Computed values

Within DFT (r2SCAN), SrNiRuGa2 in #119 is found to have a main component Vzz of the EFG tensor at Ga of -6.57 ×10²¹ V/m², an asymmetry parameter of the electric field gradient at Ga of 0.61, a Ga NQCC (absolute value) of 27.2 MHz and a highest NQR transition frequency for Ga of 14.4 MHz.
In4Se3 in Pnnm was studied in r²SCAN+rVV10, where its calculated rate of change of the minimum vertical gap with the natural logarithm of volume equals 1.58 eV and its bulk modulus of elasticity equals 32.8 GPa.
Within DFT (r2SCAN), V4MoRu in #123 is found to have a real dielectric function ε1(633 nm) of 3.5 and an absorptive part ε2 of the complex permittivity for 633 nm light of 34.
Within DFT (r2SCAN), Mg3In4Sn4 in #12 is found to have an elastic constant C46 of 1.0 GPa.
Within hybrid DFT (HSE06), Zn2InGaO5 in #194 is found to have a calculated bandgap of 3.06 eV. When it is measured, the band gap is 3.16 eV (powder, diffuse reflectance).
KGaPaBr6 in #163 was studied in r²SCAN+rVV10, where its Ga NQCC (absolute value) equals 1.97 MHz, its highest NQR transition frequency for Ga equals 0.987 MHz, its main component Vzz of the EFG tensor at Br equals -7.69 ×10²¹ V/m², its asymmetry parameter of the electric field gradient at Br equals 0.56, its Br NQCC (absolute value) equals 57.4 MHz and its highest NQR transition frequency for Br equals 30.1 MHz.
RbKPuCl6 in #9 was studied in r²SCAN+U, where its magnitude of the Pu spin magnetic moment with spin-orbit coupling equals 3.68 Bohr magnetons and its net spin moment with SOC equals 3.86 μB per formula unit.
Within DFT (r2SCAN), Sc6Si2Se3S in C2/m is found to have a main component Vzz of the EFG tensor at Si of -0.38 ×10²¹ V/m², an asymmetry parameter of the electric field gradient at Si of 0.40, a main component Vzz of the EFG tensor at S of -0.72 ×10²¹ V/m², an asymmetry parameter of the electric field gradient at S of 0.44, a S NQCC (absolute value) of 1.21 MHz and a highest NQR transition frequency for S of 0.625 MHz.
Within r²SCAN + SOC, Rb2AgPSe4 in #2 is found to have a r2SCAN band gap with spin-orbit coupling of 1.73 eV.
Within r²SCAN+U, ScTi2O5 in #9 is found to have a m* of holes at 17° from the c-axis of 3.9 m₀, a hole effective mass along [010] of 7.7 m₀ and a mh* (17° from a*) of 7.9 m₀.
C11H10Cl2N2O9 in #18 was studied in r²SCAN+rVV10 shifted to the HSE06 gap, where its photon energy at which the direct absorption coefficient reaches 1 μm⁻¹ equals 4.47 eV, its calculated blueshift of the absorption onset from the bandgap equals 0.02 eV, its photon energy at which the direct absorption coefficient reaches 10 μm⁻¹ equals 4.97 eV, its linear absorption coefficient (direct transitions, 589 nm) equals 0.00 per μm and its ideal solar conversion efficiency of a 0.5 micron thick PV cell without phonon-assisted absorption equals 0.0 %.
Within DFT (r2SCAN), Pd8CuAu3 in #1 is found to have a total DOS at the Fermi energy calculated with SOC of 1.15 per eV per atom.
TaNb12Al3 in #47 was studied in DFT (r2SCAN) (remark: metallic, and in good metals electrons carry most of the heat), where its B/G ratio equals 2.88, its longitudinal wave speed cL equals 5.54 km s⁻¹, its vt equals 2.70 km s⁻¹, its Debye sound velocity vD equals 3.03 km s⁻¹, its ΘD equals 347 K and its κ_min equals 0.90 W/m·K.
Within DFT (r2SCAN), YPt4CuGa2 in #166 is found to have an imaginary part of the dielectric constant due to interband transitions at 0.5 eV of 66, an imaginary part of the dielectric constant due to interband transitions at 0.75 eV of 36, an imaginary part of the dielectric constant due to interband transitions at 1 eV of 42, an imaginary part of the dielectric constant due to interband transitions at 1.25 eV of 35, an imaginary part of the dielectric constant due to interband transitions at 1.5 eV of 24 and an imaginary part of the dielectric constant due to interband transitions at 2 eV of 19.
TiVWCr in #216 was studied in DFT (r2SCAN), where its net magnetization equals 0.00 μB per atom.
Within r²SCAN+rVV10, TaTe2Br6 in P-1 is found to have a shortest Ta–Br distance of 2.43 Å and a first-neighbor distance r(Te–Te) of 2.70 Å.
Within r²SCAN+U, SrCo(PO4)2 in #148 is found to have a hole eff. mass (ab plane) of 3.4 m₀ and a hole effective mass along c of 12 m₀.
Within DFT (r2SCAN), beta-disilver carbonate is found to have an electron band mass of 0.79 m₀.
Within r²SCAN + SOC, BiIn2GaS6 in #11 is found to have a valence-band spin splitting of 0.00 meV, a valence-band linear Rashba/Dresselhaus spin-splitting coefficient of 0.00 eV Å, a spin splitting ΔCB of 0.00 meV and a linear spin-splitting coefficient of the conduction band of 0.00 eV Å.
Within r²SCAN + SOC, BeSb2 in #15 is found to have a valence-band spin splitting of 0.00 meV, a valence-band linear Rashba/Dresselhaus spin-splitting coefficient of 0.00 eV Å, a spin splitting ΔCB of 0.00 meV and a linear spin-splitting coefficient of the conduction band of 0.00 eV Å.
EuMo6S8 in #2 was studied in DFT (r2SCAN), where its 5d-projected local density of states at the Fermi level per eV per europium atom equals 0.13, its 4f-projected local density of states at the Fermi level per eV per europium atom equals 3.05, its 4d-projected local density of states at the Fermi level per eV per molybdenum atom equals 0.86 and its 3p-projected local density of states at the Fermi level per eV per sulfur atom equals 0.27.
Y6Si2AsS3 in #12 was studied in DFT (r2SCAN), where its density of electronic states at εF equals 0.18 per eV per atom.
Within DFT (r2SCAN), AlAsTe in #198 is found to have a calculated direct band gap of 1.34 eV and a calculated band gap with SOC of 0.65 eV.
La2TeO6 in P321 was studied in hybrid DFT (HSE06), where its calculated bandgap equals 4.73 eV. In the lab, La2TeO6 (P212121) shows a band gap of 4.3 eV (powder, diffuse reflectance).